DFT results

Formula & Symmetry & System & observed & Method & Remark & Result \\
\hline
farringtonite Mg3(PO4)2 & P21/c & - & a = 5.075, b = 8.236, c = 8.831 Å (powder XRD, on the paper's own axes) & RPBE & - & unit-cell edge length a 5.160 angstrom; lattice parameter b 8.473 angstrom; cell length c 9.062 angstrom; angle between the a and c axes 119.96 ° \\
Nd2Zr2O7 & Fd-3m & - & a = 10.674 Å (pyrochlore, 290 K, synchrotron powder XRD) & SCAN & - & unit-cell edge length a 10.690 angstrom \\
rock-salt AgF & - & - & volume 14.89 Å³/atom (diffraction) & MACE-MPA-0 (a learned potential that was trained on PBE), at its own relaxed structure and not DFT's & - & mean atomic volume 16.0 Å3/atom \\
rhombohedral perovskite LaAlO$_3$ & - & - & band gap 5.6 eV (single crystal, optical measurement) & r2SCANh & - & calculated E$_g$ 5.21 eV \\
BiSeI & #62 & - & a = 8.707, b = 4.22, c = 10.584 Å (on the paper's own axes) & LDA & - & unit-cell edge length a 8.508 angstrom; lattice parameter b 4.154 angstrom; cell length c 10.358 angstrom \\
tetragonal AgInSe$_2$ & - & - & a = 6.091, c = 11.712 Å (chalcopyrite) & PBE & - & unit-cell edge length a 6.196 angstrom; cell length c 12.072 angstrom \\
In4Te3 & Pnnm & - & a = 12.749 Å (single crystal, single-crystal X-ray diffraction, on the paper's own axes) & RPBE & - & unit-cell edge length a 13.332 angstrom; lattice parameter b 16.898 angstrom; cell length c 4.542 angstrom \\
D03 Fe$_3$Ga & - & - & ordered moment 1.7 μB (for Fe) & PBE+D3 & - & spin magnetic moment μ$_S$ on the iron atom 2.40 μB \\
rock-salt RbBr & #225 & - & longitudinal speed of sound 2.58 km/s (B1, polycrystal), transverse speed of sound 1.4 km/s (at 298 K), Debye temperature 130 K (calorimetric, fit at T near theta/2) & AM05 & - & P-wave velocity 2.46 km/s; v$_T$ 1.39 km/s; Debye temperature (Θ$_D$) 129 K \\
Tl$_6$SeI$_4$ & #128 & - & volume 37.04 Å³/atom (diffraction) & optB86b-vdW & - & mean atomic volume 37.0 Å3/atom \\
3C-SiC & F-43m & - & zone-centre TO phonon 796.1 cm⁻¹ (3C, strain-free, Raman scattering) & RPBE & - & ν$_{TO}$(Γ) 766 cm-1 \\
NaCl-type BaSe & - & - & volume 35.94 Å³/atom (diffraction) & r2SCAN & - & mean atomic volume 36.7 Å3/atom \\
MoPt2-type VPt$_2$ & - & - & volume 14.39 Å³/atom (diffraction) & r2SCAN & - & mean atomic volume 14.6 Å3/atom \\
LiBH4 & Pnma & - & formation enthalpy -191 kJ/mol (orthorhombic) & optB86b-vdW & - & formation energy -0.35 eV/atom \\
EuBiW$_2$O$_9$ & #62 & - & a = 32.295, b = 5.652, c = 3.985 Å (293 K, diffraction, on the paper's own axes) & HSEsol & - & unit-cell edge length a 32.171 angstrom; lattice parameter b 5.616 angstrom; cell length c 3.941 angstrom \\
Pt2Si & I4/mmm & - & volume 15.49 Å³/atom (diffraction) & LDA & - & mean atomic volume 15.0 Å3/atom \\
LiGaSe2 & Pna21 & - & - & BEEF-vdW & - & formation energy -0.93 eV/atom \\
RbOs$_2$O$_6$ β-pyrochlore & - & - & - & r2SCAN & - & spin magnetic moment μ$_S$ on the osmium atom 0.66 μB \\
η-carbide-type Ti$_4$Ni$_2$O & - & - & - & BLYP & - & C$_{33}$ 244 GPa; C$_{44}$ 60.3 GPa; C$_{66}$ 60.3 GPa \\
defect stannite HgIn$_2$Te$_4$ & - & - & bulk modulus 29.9 GPa (defect stannite, single crystal, 77 K or room temperature, ultrasonic pulse superposition) & HSE06+D3 & - & K$_0$ 34 GPa \\
211 MAX phase Ta$_2$AlC & - & - & - & r2SCAN+rVV10, corrected for spin-orbit coupling & - & formation energy -0.60 eV/atom \\
K$_3$B$_6$O$_{10}$Cl & #160 & - & volume 12.99 Å³/atom (296 K, diffraction) & r2SCAN0 & - & mean atomic volume 12.8 Å3/atom \\
gamma-InSe & #160 & - & a = 4.002, c = 24.961 Å (gamma polytype, rhombohedral, X-ray diffraction) & PBE+D3 & - & unit-cell edge length a 4.036 angstrom; cell length c 24.909 angstrom \\
perite PbBiO$_2$Cl & - & - & - & PBEsol & - & formation energy -1.32 eV/atom \\
geikielite (MgTiO$_3$) & #148 & - & - & r2SCAN & the highest of several in any direction & longitudinal-optical (LO) phonon frequency at the Brillouin zone center 815 cm-1 \\
Bi$_3$O$_4$Cl & #15 & - & volume 18.66 Å³/atom (293 K, diffraction) & r2SCAN & - & mean atomic volume 19.1 Å3/atom \\
Ba$_4$Au$_3$Ge$_{20}$ & #223 & - & Debye temperature 249 K (type-I clathrate, calorimetric, heat capacity) & r2SCAN0 & perhaps far from converged in the k-mesh & Debye temperature (Θ$_D$) 242 K \\
CdTe & - & r2SCAN+rVV10 optimized structure & electronic permittivity 7.3 (single crystal, 293 K, polished on pitch, infrared reflectivity) & r2SCAN+rVV10 with independent particles and HSE06's gap & - & ε$_∞$ 7.17 \\
cubic Laves phase ZrCo$_2$ & - & - & formation enthalpy -107 kJ/mol (298 K, direct synthesis calorimetry) & BLYP & - & formation energy -0.33 eV/atom \\
GdFeO3-type YTiO$_3$ & - & - & - & LAK & - & isotropic shear modulus 76.6 GPa; polycrystalline elastic modulus E 202 GPa; isotropic Poisson ratio ν 0.320; C$_{11}$ 305 GPa; C$_{12}$ 155 GPa; C$_{13}$ 156 GPa \\
Yb$_2$Ni$_{12}$P$_7$ & #174 & - & - & PBE+D3 & - & spin magnetic moment μ$_S$ on the nickel atom 0.00 μB \\
KF & Fm-3m & - & band gap 11.0 eV (NaCl structure, approximate value) & HSE06 & - & calculated E$_g$ 8.09 eV \\